Calculated properties

HSE06 predicts that AgScSSe [Cm] (-2% (010) biaxial strain) has a theoretical smallest direct gap of 2.413 eV.
PBEsol gives NiIr [Pmmn] (cell parameters taken from IrRh) a ρ(300 K) of 18.0 micro-ohm cm.
BEEF-vdW gives TlO3Cl [R3m] (remark: doubtful: it relaxed to a cell whose proportions differ from the given one's by over 8%) a V/N of 20.1 A^3/atom.
PBEsol gives ThNa2As2 [P-3m1] a V/N of 25.8 A^3/atom.
SG4 gives caesium hexafluorobromate [R-3m] (+0.75% (11-20) biaxial strain) a V/N of 20.5 A^3/atom. In the lab, unstrained CsBrF6 (R-3) shows a volume of 17.48 Å³/atom (diffraction).
HSE06 gives InZnScLu [I4/mmm] (+3% (110) biaxial strain) a density of electronic states g(E) within roughly 0.2 eV on either side of the Fermi level of 0.529 states/eV per atom, an E_strain of 9.940 meV/atom and a mean in-plane stress σ_∥ (positive = tensile) of 2.425 GPa.
rVV10 predicts that Sn2ZrS3Se3 [P3m1] (-0.5% (0001) biaxial strain) (remark: without LO-TO splitting) has a highest Γ-point phonon frequency of 305 1/cm.
MACE-MPA-0 (machine-learned potential) gives GaZnTaSi [I-4m2] an elastic stiffness coefficient c44 of 65.28 GPa, a Hill-averaged Poisson ratio of 0.274, a polycrystalline longitudinal sound velocity of 4.958 km s⁻¹, a transverse elastic wave velocity in the polycrystal of 2.765 km s⁻¹ and a Debye temperature from elastic wave velocities of 372.4 K.
PET-OMAD-S (machine-learned potential) gives Ga2Al2P3Bi [P3m1] (remark: without LO-TO splitting) a highest Γ-point phonon frequency of 422 1/cm.
PBEsol predicts that HgBaSe2 [Amm2] has an enthalpy of formation of -1.17 eV/atom.
r2SCAN predicts that HfCs2Cl4Br2 [I4/mmm] has a theoretical density of 4.082 g cm⁻³, a mean NN distance of 2.784 Å, a unit-cell parameter a of 7.589 Å, a c lattice constant of 10.54 Å and an average nearest-neighbor distance at the 12-coordinate Cs site of 3.776 Å.
PBEsol predicts that Hf4O [Pm-3m] has a density of electronic states g(E) within roughly 0.2 eV on either side of the Fermi level of 0.700 states/eV per atom, a VRH shear modulus G of 86.50 GPa, a Hill-averaged Young's modulus of 217.5 GPa, an elastic stiffness coefficient c11 of 240.4 GPa, an elastic stiffness coefficient c12 of 103.9 GPa and an elastic stiffness coefficient c44 of 101.4 GPa.
HSE06 predicts that TiK2TeO6 [Fm-3m] has a theoretical smallest direct gap of 2.997 eV.
HSE06 predicts that WTa2HfO10 [P4mm] has a theoretical smallest direct gap of 3.265 eV.
r2SCAN predicts that lanthanum lutetium oxide [Pnma] (-1% (001) biaxial strain) has a distance from Lu to its farthest first-shell neighbor of 2.209 Å and a relative change in the (001) interplanar spacing of 0.849 %.
HISS+SOC predicts that SnCuBa [P4/nmm] has a V/N of 29.2 A^3/atom.
rev-vdW-DF2 gives MoWSSe3 [P3m1] a V/N of 19.8 A^3/atom.
r2SCAN gives WV3Si2C2 [P3m1] (cell parameters taken from V3WAl2C2) a phonon contribution to the basal-plane electrical resistivity at 300 K of 54.92 micro-ohm cm, an electron-phonon interaction constant lambda of 1.255 and an electronic MFP λ_e (T = 300 K) of 1.527 nm.
r2SCAN gives MnCd3Se4 [P-42m] (on the lattice of MnHg3Se4) a mean NN distance of 2.601 Å and an average nearest-neighbor distance at the 4-coordinate Cd site of 2.668 Å.
r²SCAN+D3(BJ) predicts that TiZrTaS6 [P3m1] has an enthalpy of formation of -1.54 eV/atom.
PET-OMAD-S+D3(BJ) (machine-learned potential) gives Ga6Se5S [P3m1] (under uniaxial strain of +0.8% in the [1-100] direction) a softest optical mode frequency at q = 0 (negative if unstable) of 20.36 1/cm.
PBEsol gives zinc thiogallate [P-42m] a softest optical mode frequency at q = 0 (negative if unstable) of 94.31 1/cm.
PBEsol gives VNb4TaC3 [P3m1] (remark: without LO-TO splitting) a highest Γ-point phonon frequency of 658 1/cm.
PBEsol predicts that Cs2ThAu2Te4 [C2/m] has a VRH shear modulus G of 8.13 GPa, a Hill-averaged Young's modulus of 21.23 GPa, a Hill-averaged Poisson ratio of 0.305, a polycrystalline longitudinal sound velocity of 2.033 km s⁻¹, a transverse elastic wave velocity in the polycrystal of 1.077 km s⁻¹ and a Debye temperature from elastic wave velocities of 107.7 K.